WCo3 (No. 221) / PBE / magnetic moment per atom 0.18 μB/atom
TiO, (10-11) film, about 7 Å thick / PBEsol / near-Fermi-level density of states (DOS, window half-width ≈ 0.2 eV) 0.545 states/eV per atom
SnPbSeTe (No. 160), substitutional gallium impurity at the tin site, 1 in 7 / rVV10 / calculated HOMO-LUMO energy gap ΔEHL 0.000 eV / calculated largest energy gap near the Fermi level 0.209 eV
Ge4SSe2Te (Pm), Sb substituting for Se (site 1 of 2), 1 in 8 / LDA (remark: doubtful: it includes the strain energy of another functional's geometry) / substitution energy E_sub 1.37 eV
SnGeS2 (Pmc21), sheet, 1 layer / PBE0@PBE (remark: doubtful) / VBM depth below vacuum 5.73 eV
YGe2TaO8 (No. 82) / LDA / formation energy from the elements -2.78 eV atom⁻¹
W2Cr5 (110) (No. 12), 4.0 Å film / PBE (remark: doubtful) / near-Fermi-level density of states (DOS, window half-width ≈ 0.2 eV) 1.137 states/eV per atom
LaIrSi3 (I4mm), neutral Ir-on-Si antisite (5-fold site), 25-atom cell / PBEsol / near-Fermi-level density of states (DOS, window half-width ≈ 0.4 eV) 0.345 states/eV per atom
In3GaSb4 (No. 215) / PBEsol (remark: doubtful: it includes the strain energy of another functional's geometry) / mixing energy relative to InSb and GaSb in the F-43m structure 10.03 meV per atom
TaNbC2 (No. 187), neutral vacancy on the carbon sublattice (next to 3 Nb and 2 Ta), 32-atom cell, from the pure elements / PBEsol / energy of formation 1.61 eV
In9AlGa2Te3Se9 (P31m) / PET-MAD-S 1.6+D3(BJ) (machine-learned potential) / mean atomic volume 29.4 A^3/atom
CaH2O2 (No. 164), freestanding sheet, 3 layers / HSE06@PBE / EA 0.85 eV
TaW3Se8 (Pmm2), neutral Se vacancy (site 4 of 4), 24-atom cell, from the pure elements / PBE+D3(BJ) / energy of formation 3.41 eV
SrGa2Al2 (C2/m), (010) surface, 4.4 Å film / PBE (remark: doubtful) / near-Fermi-level density of states (DOS, window half-width ≈ 0.2 eV) 0.650 states/eV per atom
W3Mo (No. 166), substitutional chromium impurity at the molybdenum site, under +1% of biaxial strain in the (0001) plane ({111} on the underlying cubic axes), 20% Cr / optB86b-vdW / near-Fermi-level density of states (DOS, window half-width ≈ 0.4 eV) 0.562 states/eV per atom
β-germanium(IV) nitride (No. 176) / PBE+D3 (remark: doubtful: it includes the strain energy of another functional's geometry) / formation energy from the elements -0.04 eV atom⁻¹ [experiment: Ge3N4 (phase not stated): formation enthalpy -15.7 kcal/mol (298 K)]
NbSnPtSe5S, freestanding sheet / optB88-vdW (remark: doubtful) / near-Fermi-level density of states (DOS, window half-width ≈ 0.4 eV) 0.336 states/eV per atom
MgZnO2 (11-20) (No. 160), 8.2 Å film / rigid-ion Morse (force field) / E_surf 1.28 J m⁻²
zinc-blende SiGe / LDA / highest Gamma-point phonon wavenumber of the calculated cell 416.4 cm-1
manganese antimonide (11-20) (No. 194), 8.0 Å film / PBE / magnetic moment per atom 1.63 μB/atom
Y2TaNbO8 (No. 2) / MACE-MPA-0 (machine-learned potential) / incompressibility 174 GPa
alpha-ThSi2-type lanthanum disilicide (No. 141) / r2SCAN+SOC / near-Fermi-level density of states (DOS, window half-width ≈ 0.4 eV) 0.433 states/eV per atom
BaClBr (100) (No. 129), 9.9 Å film / PBEsol / EA 2.46 eV
PtInSn (010) (No. 59), 9.1 Å film / PBEsol / near-Fermi-level density of states (DOS, window half-width ≈ 0.2 eV) 0.436 states/eV per atom
TiNb2TaC4 (P2/m) / r2SCAN / lattice constant a 5.435 Å / unit-cell parameter b 3.139 Å / c 5.447 Å
TaMoS4 (No. 187), substitutional arsenic impurity at the sulfur site (next to 3 Ta), under -1.2% of biaxial strain in the (0001) plane, 25% As / PBE+D3(BJ) (remark: doubtful) / near-Fermi-level density of states (DOS, window half-width ≈ 0.4 eV) 0.319 states/eV per atom
MgCdZnO3 (No. 4) / PBEsol / calculated largest energy gap near the Fermi level 0.930 eV / calculated HOMO-LUMO energy gap ΔEHL 0.930 eV
cobalt disilicide, slab model of the (111) surface, about 12 Å thick, with V for the outermost Si / WC / calculated electronic band gap 0.00 eV
ZrGeTe (No. 129) / PBE / lattice constant a 3.893 Å / c 8.706 Å [experiment: a = 3.867, c = 8.579 Å (tetragonal ZrSiS-type (PbFCl-type), single crystal, 300 K, single-crystal X-ray diffraction)]
ZnCd3Se4 (No. 215) / r2SCAN+D3(BJ) / formation energy from the elements -0.75 eV atom⁻¹
SnSi4C5 (No. 119), neutral native tin interstitial, 50-atom cell, from the pure elements / PBE / energy of formation 10.38 eV
WMoSe2Te2 (No. 6), freestanding sheet, 3 layers / rev-vdW-DF2 / mean nearest-neighbor separation 2.604 Å / thickness excluding van der Waals radii 17.74 Å / average interlayer distance d 6.979 Å